Ba2SnTiO6 (P4mm) was studied in PBE, where its static dielectric constant equals 30.2.
Ge4S2SeTe (Pm) (-2% uniaxial strain along [100]) was studied in HSE06@PBE, where its calculated band gap equals 0.99 eV.
A sheet of PbSe was studied in LDA, where its lowest optical phonon at the zone centre (negative if imaginary) equals 36.41 cm⁻¹.
ordered In0.625Ga0.375N (No. 81) (+0.5% biaxial strain parallel to (001)) was studied in GFN1-xTB (tight binding), where its volume equals 15.5 Å³ per atom.
Within PET-OMAD-S (machine-learned potential), AlVC2 (P3m1) is found to have a formation energy of 0.15 eV per atom.
Within LDA, HfZr3O8 (Pm) (+2.4% biaxial strain in the (001) plane, other dimensions held) (remark: doubtful) is found to have a mean electron effective mass of 1.51 electron masses.
4H-silicon carbide was studied in GW (G0W0@PBEsol), where its calculated band gap equals 3.13 eV. Measurements on it find a band gap of 3.26 eV (4H, below 5 K).
NbTaSe5 (No. 38) (at a pressure of 0.5 GPa) was studied in PBE, where its volume equals 28.9 Å³ per atom.
Ga3AlP4 (Cm) (+2% biaxial strain in the (010) plane) was studied in r2SCAN (remark: doubtful), where its mean electron effective mass equals 0.35 electron masses.
Within r2SCAN, alpha-nickel monosulfide (No. 194) ((11-20) plane strained biaxially by +2.4%, remaining dimensions unchanged) (remark: doubtful) is found to have a mean Fermi velocity of 3.433 10⁵ m/s.
TiNb3N4 (No. 187) (-2% biaxial strain parallel to (0001)) was studied in PBE, where its density of states within about 0.2 eV of the Fermi level equals 0.334 states/eV per atom, its energy relative to the unstrained cell equals 19.53 meV/atom and its mean in-plane stress, positive in tension equals -14.98 GPa.
SnRbCsF6 (No. 156) (-1% biaxial strain parallel to (10-10)) was studied in PBE0@PBE, where its calculated smallest direct gap equals 8.630 eV.
Within PBEsol, Sn6Ni2Co (No. 139) (-0.8% biaxial strain parallel to (001)) is found to have a strain normal to the (001) plane of 0.693 %.
Within PBE, Cd2Ba3As4 (No. 12) is found to have a volume of 30.6 Å³ per atom. In the lab, Cd2Ba3As4 (C2/m) shows a volume of 29.56 Å³/atom (296 K, diffraction).
An atomically thin sheet of VWSSe3 was studied in PBE, where its calculated band gap equals 0.00 eV.
L12 Rh3Hf was studied in WC, where its density of states within about 0.2 eV of the Fermi level equals 0.923 states/eV per atom and its mean Fermi velocity equals 4.137 10⁵ m/s.
Si2CGe (No. 160) (+1.5% strain along the [11-20] axis, no transverse cell relaxation) was studied in PBE, where its calculated band gap equals 0.00 eV.
ordered In1.5Al1.5N2As (No. 156) was studied in r2SCAN+D3(BJ), where its density of states within about 0.4 eV of the Fermi level equals 0.238 states/eV per atom.
α-quartz SiO2 (P3221) was studied in PBE (remark: doubtful), where its hole mass (harmonic mean over directions) equals 3.356 m_e.
BiSb3Se4Te2 (No. 6) ((001) plane strained biaxially by +2.4%, remaining dimensions unchanged) was studied in HSE06@PBE, where its calculated smallest direct gap equals 0.674 eV.
rutile stannic oxide (+2.4% biaxial strain parallel to (110)) was studied in PBE, where its volume equals 13.1 Å³ per atom. As measured, unstrained SnO2 (P42/mnm) has a volume of 11.91 Å³/atom (diffraction).
Within WC, SnHfGa2Cu2O8 (No. 44) (remark: doubtful: it includes the strain energy of another functional's geometry) is found to have a formation energy of -1.63 eV per atom.
AlGaB2N4 (Amm2) (+2% uniaxial strain along [001], other dimensions held) was studied in PW91, where its mean electron effective mass equals 0.49 electron masses.
Within r2SCAN, ordered Mg0.5Zn0.5O (No. 123) (+0.75% biaxial strain parallel to (001)) is found to have a calculated smallest direct gap of 3.501 eV. Experiment gives Mg0.5Zn0.5O (alloy, P63mc) a band gap of 4.5 eV (film).
ordered VS0.75Se0.5Te0.75 (No. 156) was studied in PBE+D3(BJ), where its density equals 5.939 g/cm³, its mean distance to the nearest neighbour equals 2.494 Å, its lattice constant a equals 3.298 Å, its lattice constant c equals 24.96 Å and its mean distance from the V site to its 6 nearest neighbours equals 2.510 Å.
Within MACE-MPA-0 (machine-learned potential), GaSc3O6 (No. 146) (+3.6% strain applied along the [1-100] axis) is found to have a volume of 11.6 Å³ per atom.
Within PBE+D3(BJ), antimony(III) telluride (No. 62) is found to have a mean electron effective mass of 0.20 electron masses.
NbW2TiS8 (No. 156) (+2% biaxial strain parallel to (0001)) was studied in PBE+D3(BJ), where its volume equals 18.5 Å³ per atom.
ordered Hf0.5Ti0.5WO4 (No. 6) (-2% strain applied along the [010] axis) was studied in PBEsol, where its longest distance from W to its first shell of neighbours equals 2.072 Å and its mean transverse strain equals 0.616 %.
ordered ZnS0.5Se0.5 (No. 115) was studied in PET-OMAD-S (machine-learned potential), where its energy relative to the R3m order equals -2.535 meV/atom.
Within PET-OMat-S (machine-learned potential), Pt6Mo2W (No. 12) (remark: without LO-TO splitting) is found to have a highest zone-center phonon frequency of 218 cm⁻¹.
MoTaS2Se2 (No. 187) was studied in PBE+D3(BJ), where its lattice constant a equals 3.289 Å, its lattice constant c equals 12.31 Å, its density equals 7.184 g/cm³, its mean distance to the nearest neighbour equals 2.496 Å, its shortest distance from Mo to its first shell of neighbours equals 2.529 Å and its longest distance from Mo to its first shell of neighbours equals 2.529 Å.